DFT results

| crystal | symmetry | case | measured | functional | remark | result |
|---|---|---|---|---|---|---|
| orthorhombic TaSi2 | Fddd, #70 | - | TaSi2 (P6422): volume = 14.47 Å³/atom (diffraction) | DFT-PBEsol | - | volume 14 Å³ per atom |
| hexagonal Zn2Pd4YCa | P-6m2, #187 | - | - | DFT-PBEsol | - | formation energy -0.7 eV per atom |
| orthorhombic Al3BP3As | Pmm2, #25 | - | - | HSE12 | - | calculated band gap 1.7 eV |
| orthorhombic Au4Sr4As3P | Imm2, #44 | - | - | MACE-MPA-0 (machine-learned potential) | - | lowest optical phonon at the zone centre (negative if imaginary) 20.75 cm⁻¹ |
| hexagonal SnBaTeO6 | P-6c2, #188 | - | - | DFT-PBEsol | - | mean electron effective mass 0.46 electron masses |
| tetragonal RuNb5 | P4/mmm, #123 | - | - | DFT-HSE06 | - | volume 17 Å³ per atom |
| Ni2Li | P-3m1 | - | - | DFT-PBEsol | - | volume 11 Å³ per atom |
| cubic Ir4YCa | F-43m, #216 | - | - | DFT-PBEsol | - | Poisson's ratio (Hill average) 0.323; longitudinal speed of sound in a polycrystal 4.676 km/s; transverse speed of sound in a polycrystal 2.389 km/s; elastic Debye temperature 307.0 K |
| rhombohedral Zn3SnSe4 | R3m, #160 | - | - | DFT-r2SCAN | - | calculated smallest direct gap 1.048 eV |
| trigonal In2Au2MgBa | P-3m1, #164 | - | - | PET-MAD-S 1.6 (machine-learned potential) | - | shear modulus (Hill average) 19.61 GPa; Young's modulus (Hill average) 52.96 GPa; elastic constant C11 107.6 GPa; elastic constant C12 68.31 GPa; elastic constant C13 30.67 GPa; elastic constant C33 77.40 GPa |
| tetragonal Ni2KSe2 | I4/mmm, #139 | under 12 GPa pressure | Ni2KSe2 (I4/mmm) at ambient pressure: band gap = 0 eV (metallic, no gap) | HISS | doubtful: it relaxed to a cell whose proportions differ from the given one's by over 8% | calculated band gap 0.0 eV |
| orthorhombic MnV2Ti | Immm, #71 | - | - | DFT-HSE06 | - | calculated band gap 0.0 eV |
| trigonal TiZrHfO6 | P3m1, #156 | - | - | DFT-PBEsol | doubtful: it includes the strain energy of another functional's geometry | formation energy -3.2 eV per atom |
| Ba3Mg2Cu2Bi4 | P-3m1 | - | - | DFT-r2SCAN | - | calculated band gap 0.2 eV |
| AgInTe2O8 | C2/m | +1.5% biaxial strain in the (001) plane | - | DFT-HSE06 | - | lattice constant a 9.224 Å; lattice constant b 5.991 Å; lattice constant c 7.752 Å; density 4.719 g/cm³; mean distance to the nearest neighbour 1.867 Å; shortest distance from Te to its first shell of neighbours 1.788 Å |
| trigonal Zn4Hg2S3Se3 | P3m1, #156 | under uniaxial strain of +1% in the [0001] direction | - | Stillinger-Weber (force field) | - | energy relative to the unstrained cell 0.612 meV/atom; uniaxial stress, positive in tension 0.858 GPa |